compound  symmetry  case  functional  remark  result
BaRu2Al9  P6/mmm  elements: metals  r²SCAN  another defect is cheaper  lowest energy change on exchanging the positions of two dissimilar atoms 2.84 eV
Ti2Mo2Au6N3  R-3m, no. 166  -  r²SCAN  -  G-modulus 60 GPa; tensile modulus 164 GPa
CaLuYO4  Pnma, no. 62  -  an estimate of Ce³⁺'s light (PBEsol ΔSCF and a learned potential's force constants, scaled to measurement)  -  estimated photon energy of 5d → 4f emission from trivalent cerium 2.10 eV
Ti3MoN4  Pm-3m, no. 221  -  r²SCAN  -  magnetic moment per atom 0.00 Bohr magnetons per atom
Ag4AuGa3(SO4)8  P-1, no. 2  -  r²SCAN  -  crystal density 4.36 g cm⁻³; crystal binding energy relative to isolated atoms 4.18 eV/atom
SrSnTe2  Pm, no. 6  (112) surface plane  r²SCAN  -  surface formation energy 0.34 J m-2
AgReO4  I41/a  (110) surface  r²SCAN+rVV10  -  surface formation energy 0.50 J m-2
SrPt2O5  P42/mnm  -  r²SCAN  -  crystal density 9.27 g cm⁻³; decomposition energy ΔEd (compound minus competing phases) 77 meV/atom; crystal binding energy relative to isolated atoms 4.67 eV/atom